[r2SCAN] Ti2CrB2 (titanium chromium boride) [P4/mbm]: formation energy = -0.67 eV per atom
[r2SCAN] CdSb4O9 [P2/c]: formation energy = -1.40 eV per atom
[r2SCAN] Ga2Ca3Si3O12 garnet: formation energy = -3.00 eV per atom
[r2SCAN] Mn4FeGe3 (manganese iron germanide) [P-31m]: formation energy = -0.18 eV per atom
[r2SCAN] ZnMg2Se2S [Cmc2_1]: formation energy = -1.30 eV per atom
[r2SCAN] Sc3SnN2 (scandium tin nitride) [P6_3/mmc]: formation energy = -1.68 eV per atom
[r2SCAN] CuAl2-type NiTa2: formation energy = -0.26 eV per atom
[r2SCANh] LaCO [C2/m]: formation energy = -2.15 eV per atom [expt.: formation enthalpy -1339 kJ/mol for La2O2C2, or -2.313 eV/atom (CO equilibrium pressure over La2O3 + C)]
[HSEsol] Nb2RbPS10 [Pc]: formation energy = -0.88 eV per atom
[r2SCAN] Sr5Mo2N7 (strontium molybdenum nitride) [P-1]: formation energy = -1.11 eV per atom
[r2SCAN+U] Mg2Ni3O5 (magnesium nickel oxide) [Immm]: formation energy = -1.96 eV per atom
[r2SCAN] ordered AgIn0.5Ga0.5O2 [P-3m1]: formation energy = -1.28 eV per atom
[r2SCAN] Sr3Ga4O9 (strontium gallium oxide) [P-1]: formation energy = -2.55 eV per atom
[r2SCAN] Sc2ZnN (scandium zinc nitride) [Cmcm]: formation energy = -1.24 eV per atom
[rev-vdW-DF2] Pt3Se4 (platinum selenide) [R-3m]: formation energy = -0.33 eV per atom
[r2SCANh] ordered Mg0.6Hg0.4Se [I-4m2]: formation energy = -1.01 eV per atom
[r2SCAN] Sr3Pt4As4 (strontium platinum arsenide) [Immm]: formation energy = -0.99 eV per atom
[HSE06] ZnSiO3 [Cmme]: formation energy = -2.37 eV per atom [expt.: ZnSiO3 (phase not stated): formation enthalpy -306.95 kcal/mol (298 K)]
[r2SCAN] Rb2PtC4N4 [Imma]: formation energy = -0.27 eV per atom
[r2SCAN] YIrGe2 (yttrium iridium germanide) [Immm]: formation energy = -0.88 eV per atom
[r2SCAN] Ti3C2P [P63/mmc]: formation energy = -1.09 eV per atom
[r2SCAN] ordered MgGeSb0.5P1.5 [C2]: formation energy = -0.31 eV per atom
[HSE06] Cd2GeS4 [I-42m]: formation energy = -0.62 eV per atom
[r2SCAN] BaU2O7 (barium uranium oxide) [I4_1/amd]: formation energy = -3.38 eV per atom [expt.: formation enthalpy -3237.2 kJ/mol (298.15 K, solution calorimetry)]